Calculated properties

Task: estimate the PBE result for Cr₃Ge [Pm-3m, No. 221] (-2.25% biaxial strain in the (111) plane).
Answer: volume per atom 12.1 Å³/atom

Q: What does MACE-MPA-0 (machine-learned potential) give for CuAlCr₂Te₆ [R3, No. 146]?
A: The formation energy from the elements is -0.21 eV per atom.

In the lab, unstrained AlCu (C2/m) shows a volume of 14.03 Å³/atom (diffraction).
Q: What does rVV10 give for AlCu [R-3m, No. 166] (+2.4% uniaxial strain along [0001])?
A: The volume per atom is 14.0 Å³/atom.

Q: What does rev-vdW-DF2 give for SnGe₃Se₄ [Pm, No. 6]?
A: The hole effective mass m_h* harmonically averaged over directions is 0.354 m_0.

Q: What does PBEsol give for HgZnS₂ [P2, No. 3] (-1.2% uniaxial strain along [001])?
A: The CBM effective mass is 0.13 m_0.

Q: What does r2SCAN give for Pb₂ZrTiO₆ [P4mm, No. 99]?
A: The volume per atom is 13.7 Å³/atom.

Task: estimate the PET-OMat-S (machine-learned potential) result for ScNbGe₂ [Pmn2₁, No. 31] (remark: without LO-TO splitting).
Answer: maximum zone-center phonon frequency (no LO-TO splitting) 271 cm⁻¹

Task: estimate the PBE result for NiSi₂ [Fm-3m, No. 225] (-2.4% biaxial strain in the (110) plane).
Answer: density of states within about 0.2 eV of the Fermi energy 0.301 states/eV per atom, ⟨v_F⟩ 6.532 10⁵ m/s, strain energy 11.11 meV/atom and average in-plane normal stress (+ tensile, − compressive) -5.683 GPa

Task: estimate the EAM (force field) result for WRe [Cmmm, No. 65] (+1% biaxial strain in the (100) plane).
Answer: volume per atom 14.8 Å³/atom

Task: estimate the mBJ result for Na₂Zn₂O₃ [P2₁/c, No. 14] (-3.6% biaxial strain in the (100) plane, other dimensions held).
Answer: hole effective mass m_h* harmonically averaged over directions 1.302 m_0

Q: What does rigid-ion Morse (force field) give for Sn₃SiO₈ [R-3, No. 148] (+2% uniaxial strain along [11-20])?
A: The volume per atom is 10.4 Å³/atom.

Q: What does PBE give for PtNi₃Si₄ [Pmc2₁, No. 26] (+2% uniaxial strain along [100], other dimensions held)?
A: The avg. NN distance r_NN is 2.327 Å, the shortest Ni–neighbor distance in the first coordination shell is 2.295 Å and the d_max from Ni to its first coordination shell is 2.841 Å.

In the lab, Mo0.5W0.5Se2 (monolayer, P63/mmc) shows an optical gap of 1.63 eV (monolayer, 12 K, photoluminescence).
Q: What does GFN1-xTB (tight binding) give for WMoSe₄ [P-3m1, No. 164] (at 3 GPa)?
A: The calculated band gap is 0.84 eV.

Task: estimate the PBE+D3(BJ) result for WMo3S8 [Imm2] (+1.2% biaxial strain in the (010) plane).
Answer: unit-cell parameter a 3.189 Å, unit-cell parameter b 24.07 Å, unit cell dimension c 5.522 Å, mass density 5.706 g/cc, avg. NN distance r_NN 2.408 Å and shortest S–neighbor distance in the first coordination shell 2.406 Å

Task: estimate the PBE+D3(BJ) result for MoReS₂Se₂ [P-6m2, No. 187] (+2.4% biaxial strain in the (0001) plane).
Answer: density of states within about 0.2 eV of the Fermi energy 0.529 states/eV per atom, strain energy 10.30 meV/atom and average in-plane normal stress (+ tensile, − compressive) 3.658 GPa

Task: estimate the PBE result for LiSbO2 [R-3m].
Answer: CBM effective mass 0.38 m_0

Task: estimate the PBE result for Ta3AlC2 [P63/mmc] (-1% biaxial strain in the (0001) plane).
Answer: density of states within about 0.4 eV of the Fermi energy 0.178 states/eV per atom, strain energy 4.213 meV/atom and average in-plane normal stress (+ tensile, − compressive) -5.148 GPa

Task: estimate the MS2 result for Sn₂SiGe₃ [Cm, No. 8] (remark: doubtful: it includes the strain energy of another functional's geometry).
Answer: formation energy from the elements 0.10 eV per atom

Task: estimate the PBEsol result for In3AlN4 [Pmm2].
Answer: transverse sound velocity v_t of the polycrystalline aggregate 3.201 km s⁻¹ and Debye characteristic temperature from elastic data 441.5 K

Q: What does r2SCAN give for InGaNSb [R3m] (remark: doubtful)?
A: The ⟨v_F⟩ is 4.430 10⁵ m/s.

Task: estimate the rev-vdW-DF2 result for MgSn₂ZnO₄ [P4mm, No. 99].
Answer: formation energy from the elements -1.60 eV per atom

Q: What does PBEsol give for ZrWHf₂N₄ [P-3m1, No. 164] (on the lattice of ZrWMo2N4)?
A: The density of states within about 0.2 eV of the Fermi energy is 0.402 states/eV per atom.

Task: estimate the PBE result for Ti₃N₂O₃ [Cmc2₁, No. 36].
Answer: volume per atom 11.7 Å³/atom

Q: What does PET-OMAD-S (machine-learned potential) give for Zn4SSe2Te [I-4] (+1.5% uniaxial strain along [100])?
A: The volume per atom is 22.9 Å³/atom.

Task: estimate the PBE result for Sr2MnCoO6 [P4/mmm] (-0.5% biaxial strain in the (110) plane).
Answer: net magnetic moment μ 0.54 μB/atom

Task: estimate the LDA result for WMo2SnSe8 [P-6m2] (on the lattice of WMo2VSe8).
Answer: density of states within about 0.4 eV of the Fermi energy 0.187 states/eV per atom

Q: What does PBEsol give for MgCu3O4 [P3m1]?
A: The density of states within about 0.2 eV of the Fermi energy is 0.939 states/eV per atom.

Q: What does r2SCAN give for Fe₃Ni₃Cd₂C₂ [P4mm, No. 99]?
A: The calculated band gap is 0.00 eV.

Q: What does PBE give for BiScO₃ [R3c, No. 161]?
A: The CBM effective mass is 0.71 m_0.

Task: estimate the rev-vdW-DF2 result for CuInBi [I4mm, No. 107].
Answer: volume per atom 23.1 Å³/atom

Q: What does PBEsol give for Pt3Al7 [Im-3m] (remark: doubtful: it includes the strain energy of another functional's geometry)?
A: The formation energy from the elements is -0.71 eV per atom.

Q: What does PBEsol give for BaPd₂CSe [P4mm, No. 99] (+2% biaxial strain in the (100) plane)?
A: The density of states within about 0.2 eV of the Fermi energy is 0.371 states/eV per atom, the strain energy is 4.265 meV/atom and the average in-plane normal stress (+ tensile, − compressive) is 1.991 GPa.